BaSrF2Cl2 in Imma, iodine at the chlorine position (9-fold site), substitution level 1/8 by LAK → calculated largest energy gap near the Fermi level 5.520 eV, calculated gap between the highest occupied and lowest unoccupied levels 5.520 eV
Ga4P2AsSb (010) in Cm, 8.0-Å-thick slab by HSE06@PBE → calculated energy gap 1.6 eV
BiSbI6 in R3, 2D form, thickness of 3 layers by MACE-MPA-0+D3(BJ) (machine-learned potential) → cleavage energy 0.2 J/m^2
TiSi3O8 in Immm, N substituting for O (site 2 of 3), 1 in 24 by PBEsol → energy of substitution 4.8 eV
ScAl2InO6 in R3 by HSE06 → calculated energy gap 5.2 eV
Si2GeC in P-4m2 by PET-MAD-S 1.6 (machine-learned potential) → largest normal-mode wavenumber at the simulation cell's Brillouin-zone center 648.9 cm⁻¹
MnSb in P63/mmc, (11-20) surface, 8.0 Å film by r2SCAN → magnetic moment per atom 1.9 μB/atom
Sc3Pb (100) in I4/mmm, 4.3-Å-thick slab by PBEsol → calculated energy gap 0.0 eV
GaVC2 in R3m, hafnium at the vanadium position, substitution level 1/7 by PBE → unit-cell edge length a 3.337 angstrom, unit cell dimension c 15.84 angstrom, ⟨d⟩ from the doped site to its 4 NNs 2.167 angstrom, atomic volume change ΔΩ/Ω0 2.383 %
AlCu (11-20) in P-6m2, 8.3-Å-thick slab by PBEsol → electronic DOS in a window of about ±0.2 eV centered on the Fermi energy 0.365 states/eV per atom
WMoSeTe3 in P21/m by r2SCAN+rVV10 → average interlayer spacing 7.035 angstrom
Sn2AuAg4In5 in Cm by PBE → formation enthalpy 0.0 eV atom⁻¹
rutile GeO2 (110), 9.4-Å-thick slab by PBEsol → calculated Eg (direct) 1.236 eV [lab value: bulk GeO2 (rutile, P42/mnm): band gap 4.68 eV (10 K, optical absorption)]
LiBiSeTe (100) in Pmn21, 8.9-Å-thick slab by PBEsol → mean nearest-neighbour distance 2.629 angstrom, z_max − z_min of the slab's atomic positions 7.304 angstrom, minimum interatomic distance 2.438 angstrom
LaNbInC in P63mc, aluminum at the indium position, 25% Al substitution by revPBE → electronic DOS in a window of about ±0.4 eV centered on the Fermi energy 0.664 states/eV per atom
In5GaP6 (10-10) in P31m, 6.2-Å-thick slab by HSE06@PBE → calculated energy gap 1.8 eV
ZrSSe in P63mc by r2SCAN (remark: doubtful: it includes the strain energy of another functional's geometry) → formation enthalpy -1.5 eV atom⁻¹
MgZn2O3 in Pmm2, neutral zinc vacancy defect (site 1 of 3), 24-site supercell, all Δμ = 0 relative to the elemental phases by PBEsol → defect formation energy 5.7 eV
hexagonal La2O3 in P-3m1, neutral lanthanum vacancy defect, +1.5% biaxial (0001) strain, 30-atom supercell, La-rich conditions by PBE (remark: doubtful: it includes the strain energy of another functional's geometry) → defect formation energy 12.1 eV
pyrite-type PtP2 (001), 5.7-Å-thick slab by PBEsol → ionization potential (IP) 5.4 eV
C54 TiSi2 in Fddd by RPBE → calculated energy gap 0.0 eV [lab value: band gap 0 eV (face-centred orthorhombic, a metal, no gap)]
In4GaSc3N8 in P3m1 by r2SCAN → unit-cell edge length a 3.502 angstrom, unit cell dimension c 22.10 angstrom
Cd3S2Se in Cm, neutral cadmium vacancy defect (site 5 of 6), 36 atoms/cell by HSE03 → calculated largest energy gap near the Fermi level 1.616 eV, calculated gap between the highest occupied and lowest unoccupied levels 0.000 eV, cell spin magnetic moment 2 μB, largest single-site spin moment (m_max) 0.199 μB
GeSiN2O in Cm by PBEsol → mean Ge–neighbor distance (4 nearest neighbors) 1.813 angstrom